| Crystal | Symmetry | System | measured | Theory | Remark | Result |
|---|---|---|---|---|---|---|
| barium yttrium oxide | #227 | - | - | DFT-PBEsol | - | calculated minimum direct band gap 3.708 eV |
| intermetallic Pd2CuGa | #123 | - | - | DFT-HSE06 | - | lowest ω_opt(Γ) (< 0 if imaginary) 107.9 cm^-1 |
| lanthanum nickel arsenide (LaNi2As2) | #139 | - | - | DFT (LDA) | - | calculated E_gap 0.00 eV |
| barium monotelluride | #221 | - | BaTe (Fm-3m): volume 42.62 Å³/atom (diffraction) | DFT-PBEsol | - | mean atomic volume 36.1 Å3/atom |
| PbGe3O8 | #148 | - | - | HISS+SOC | - | CBM effective mass 0.26 m0 |
| intermetallic ScPdAg | #63 | strained +1.5% in shear between [010] and [100] | - | DFT-r2SCAN | - | mean nearest-neighbour distance 2.794 Å; smallest first-neighbour distance of silver 2.796 Å; longest Ag–X distance (X = first-shell neighbor) 3.502 Å |
| Ag2RaSiS4 | #121 | - | - | r2SCAN+D3(BJ) | - | mean atomic volume 23.3 Å3/atom |
| lithium iridium selenide (LiIrSe2) | #164 | - | - | SevenNet-l3i5 (machine-learned potential) | - | G_H 17.93 GPa; Hill Young's modulus E_H 48.02 GPa; C11 104.9 GPa; C12 47.85 GPa; C13 28.33 GPa; C33 57.65 GPa |
| RaSnO3 | Pm-3m | - | - | DFT-PBEsol | - | bulk modulus K 146 GPa |
| WGe2 | I4/mmm | +1.5% uniaxial strain along [100] | - | BEEF-vdW | - | near-Fermi-level density of states (DOS, window half-width ≈ 0.2 eV) 0.301 states/eV per atom; mean carrier speed at the Fermi energy 4.404 10⁵ m/s; E_strain 2.738 meV atom⁻¹; σ_uniaxial (tensile > 0) 3.836 GPa |
| Be4Si3CN8 | #5 | uniaxial [001] strain of -1.2% | - | B3LYP | - | calculated E_gap 5.52 eV |
| SrNi2Si2N | #139 | uniaxial [100] strain of +2% | - | DFT (LDA) | - | near-Fermi-level density of states (DOS, window half-width ≈ 0.2 eV) 0.334 states/eV per atom; E_strain 2.106 meV atom⁻¹; σ_uniaxial (tensile > 0) 2.471 GPa |
| GaAl4P4As | R3m | - | - | PET-OMat-S (machine-learned potential) | without LO-TO splitting | ω_max(Γ) 450 cm^-1 |
| In2Al2SbAs3 | #115 | - | - | PBEsol+D3(BJ)-ATM | - | formation energy -0.17 eV per atom |
| intermetallic LaZn2Al2 | #139 | - | volume 20.29 Å³/atom (diffraction) | PET-OMat-S (machine-learned potential) | - | mean atomic volume 20.1 Å3/atom |
| cadmium aluminum boride (CdAlB4) | #71 | keeping the MgAlB4 lattice | - | DFT-PBEsol | - | bulk resistivity at room temperature 4.0 uOhm cm |
| intermetallic Ni2In3 | #164 | - | - | DFT-HSE06 | - | lowest ω_opt(Γ) (< 0 if imaginary) 110.7 cm^-1 |
| Ag2AuIn | P4/mmm | - | - | MACE-MPA-0 (machine-learned potential) | - | G_H 18.43 GPa; Hill Young's modulus E_H 51.46 GPa; C11 99.97 GPa; C12 81.92 GPa; C13 70.09 GPa; C33 100.5 GPa |
| barium gold copper germanide (BaAuCuGe2) | #119 | - | - | DFT-HSE06 | doubtful: it includes the strain energy of another functional's geometry | formation energy -0.41 eV per atom |
| FrLaO2 | P63/mmc | - | - | DFT-PBEsol | - | lowest ω_opt(Γ) (< 0 if imaginary) 31.26 cm^-1; mean electronic dielectric constant ε_∞ 4.491; long-wavelength refractive index n_∞ averaged over polarisation directions 2.119; double refraction (n_e − n_o) -0.074 |
| half-Heusler HfPtGe | #216 | (111) in-plane biaxial strain of +1.6% | - | DFT-r2SCAN | - | length of lattice vector a 6.169 Å; ρ 12.63 g cm⁻³; mean nearest-neighbour distance 2.637 Å; smallest first-neighbour distance of germanium 2.632 Å; longest Ge–X distance (X = first-shell neighbor) 2.684 Å; out-of-plane strain normal to (111) -1.184 % |
| dicalcium stannate | #55 | ε_biax = +3% in the (001) plane, all other strains zero | - | PET-MAD-S 1.6 (machine-learned potential) | - | E_strain 20.24 meV atom⁻¹; mean biaxial stress (tension positive) 7.762 GPa |
| Pb3Zn2Se2Te3 | #8 | - | - | DFT-PBEsol | doubtful: the gap is so narrow that the bands may be inverted | CBM effective mass 0.20 m0 |
| intermetallic Sc2RuIr | #123 | - | - | DFT-r2SCAN | - | mean atomic volume 16.5 Å3/atom |
| Sr2SeH2 | #139 | - | - | DFT-r2SCAN | - | mean atomic volume 20.3 Å3/atom |
| lanthanum zinc palladium oxide (La2ZnPdO6) | #148 | - | - | DFT-r2SCAN | - | directional harmonic mean hole mass ⟨1/m_h*⟩⁻¹ 2.381 m0 |
| B4CO4 | #82 | under 10 GPa pressure | - | DFT (LDA) | - | calculated minimum direct band gap 5.652 eV |
| chalcopyrite silver thioaluminate | - | - | band gap 3.13 eV (single crystal, room-temperature gap) | DD-RSH-CAM | - | calculated E_gap 3.69 eV |
| intermetallic BaScIn2 | #123 | - | - | DFT-HSE06 | - | calculated E_gap 0.00 eV |
| strontium iridium rhodium nitride (Sr2IrRhN2) | #47 | - | - | DFT (LDA) | - | near-Fermi-level density of states (DOS, window half-width ≈ 0.2 eV) 0.353 states/eV per atom |
| YInGaAlN4 | #6 | - | - | PET-OMAD-S (machine-learned potential) | - | G_H 52.90 GPa; Hill Young's modulus E_H 141.1 GPa; ω_max(Γ) of the simulation cell 701.0 cm^-1; formation energy referenced to the Pmm2 phases of YGa2AlN4 and YIn2AlN4 0.832 meV atom⁻¹; polycrystalline Poisson's ratio ν (Hill average) 0.334; isotropic aggregate V_P 6.215 km/s |
| FeMn3B2 | Fmm2 | +2% biaxial strain in the (001) plane | - | DFT-r2SCAN | - | longest Mn–X distance (X = first-shell neighbor) 2.704 Å; out-of-plane strain normal to (001) -2.345 % |